DFT results

PBE predicts that Ba2ZrMnO6 (P4/mmm, tetragonal) (remark: not the ground state) has a volume of 14 Å³ per atom.

GFN1-xTB (tight binding) gives ordered Hf0.25Ti0.75N (C2/m, monoclinic) (-1.2% biaxial strain in the (100) plane) an energy relative to the unstrained cell of 2.741 meV/atom and a mean in-plane stress, positive in tension of -4.753 GPa.

PBE predicts that WMo (R-3m) (at 3 GPa) has a density of states within about 0.2 eV of the Fermi level of 0.764 states/eV per atom and a mean Fermi velocity of 6.753 10⁵ m/s.

GW (G₀W₀@PBE) gives ordered AlSb0.25P0.75 (P-43m, cubic) (+1% uniaxial strain along [001]) a calculated smallest direct gap of 1.146 eV.

PBE predicts that CdZn5O6 (Cm, monoclinic) (on the lattice of CoZn5O6) has a calculated band gap of 0.5 eV.

PBEsol predicts that Pb3SnTi2O9 (P4/mmm, tetragonal) has a density of 8.635 g/cm³, a mean distance to the nearest neighbour of 2.125 Å, a lattice constant a of 3.982 Å, a lattice constant c of 11.88 Å and a mean distance from the Sn site to its 6 nearest neighbours of 2.020 Å.

RPBE predicts that ordered Sn0.25Si0.75O2 (C2, monoclinic) (on the lattice of GeSi3O8) has a calculated smallest direct gap of 3.512 eV.

rev-vdW-DF2 predicts that ScAlB2N4 (P-6m2) has a formation energy of -0.2 eV per atom.

r²SCAN predicts that ZrIr3B2 (P6/mmm) has a calculated band gap of 0.0 eV.

MS2 gives an atomically thin sheet of zirconium ditelluride (+1% uniaxial strain along a shortest lattice vector, other dimensions held) a work function of 5.0 eV.

PBEsol gives cubic strontium stannate (Pm-3m, cubic) a volume of 13 Å³ per atom. When SrSnO3 (Pnma) is measured, the volume is 13.07 Å³/atom (diffraction).

PBEsol predicts that A15 Zr3Sn (remark: without LO-TO splitting) has a highest zone-center phonon frequency of 233 cm⁻¹.

PBE gives Ge2Si (C2/m, monoclinic) (+0.5% biaxial strain in the (001) plane) a lowest optical phonon at the zone centre (negative if imaginary) of 86.46 cm⁻¹.

PBEsol gives an atomically thin sheet of Sc2SeTe2 (+1.2% uniaxial strain in its plane, at right angles to a shortest lattice vector) a mean distance to the nearest neighbour of 2.767 Å, a height between the outermost atoms of 6.616 Å, a shortest distance from Sc to its first shell of neighbours of 2.616 Å, a longest distance from Sc to its first shell of neighbours of 3.014 Å and a transverse strain in the plane of -0.268 %.

PET-OMAD-S (machine-learned potential) predicts that Pt3Zn3GaSn (Amm2, orthorhombic) (remark: without LO-TO splitting) has a highest zone-center phonon frequency of 217 cm⁻¹.

PBEsol0 gives Sc2Ge2Se2S3 (P3m1, trigonal) (-0.5% biaxial strain in the (0001) plane) (remark: doubtful: it includes the strain energy of another functional's geometry) an energy relative to the unstrained cell of -3.029 meV/atom.